Simulation summary

PET-MAD-S 1.6 (machine-learned potential) predicts that W3MoGeSi7 (P4mm) has a ΔEf of -0.3 eV atom⁻¹.

GGA-PBEsol gives BeCdZn2S4 (Cm) a cell volume per atom of 19 Å³ per atom.

r²SCAN predicts that zinc-blende ZnO (-2.4% uniaxial strain along [110]) (remark: without LO-TO splitting) has a maximum zone-center phonon frequency (no LO-TO splitting) of 407 1/cm. Measurements on ZnO (P63mc) find a highest zone-centre phonon of 552 cm⁻¹ (the silent B1 mode, at 10 K, by inelastic neutron scattering, on a single crystal).

MS2 gives YNiMnZn (R3m) (remark: doubtful: it includes the strain energy of another functional's geometry) a ΔEf of -0.1 eV atom⁻¹.

DFT-LDA gives fcc Ir (Fm-3m) (-1.6% biaxial strain in the (111) plane) a D(E) averaged from about 0.2 eV below to about 0.2 eV above EF of 0.900 states/eV per atom, a mean Fermi velocity ⟨vF⟩ of 7.959 10⁵ m/s, a Drude ħω_p (rms average over x, y and z) of 10.89 eV, an in-plane Drude plasma frequency of 10.87 eV, a bare c-axis plasma frequency ωp,c of 10.92 eV and a ⟨ρλ⟩ (orientational average) of 3.638 10⁻¹⁶ Ω m². In the lab, Ir (Fm-3m) shows a product of resistivity and mean free path of 3.8 10⁻¹⁶ Ω m² (film, 295 K, by Fuchs' model, Fuchs-Sondheimer fit of resistivity against thickness).

GGA-PBEsol gives PbV2O6 (P-31m) a cell volume per atom of 12 Å³ per atom.

MACE-MPA-0 (machine-learned potential) gives ordered ZrAuGa0.5Al0.5 (P-6m2) a ΔEf of -0.6 eV atom⁻¹.

GGA-PBEsol predicts that AlRh2Si (P4/mmm) has a stiffness matrix element C13 of 168.4 GPa, a stiffness matrix element C33 of 288.7 GPa, a stiffness matrix element C44 of 77.61 GPa, a Drude ħω_p (rms average over x, y and z) of 5.715 eV, an in-plane Drude plasma frequency of 5.029 eV and a bare c-axis plasma frequency ωp,c of 6.886 eV.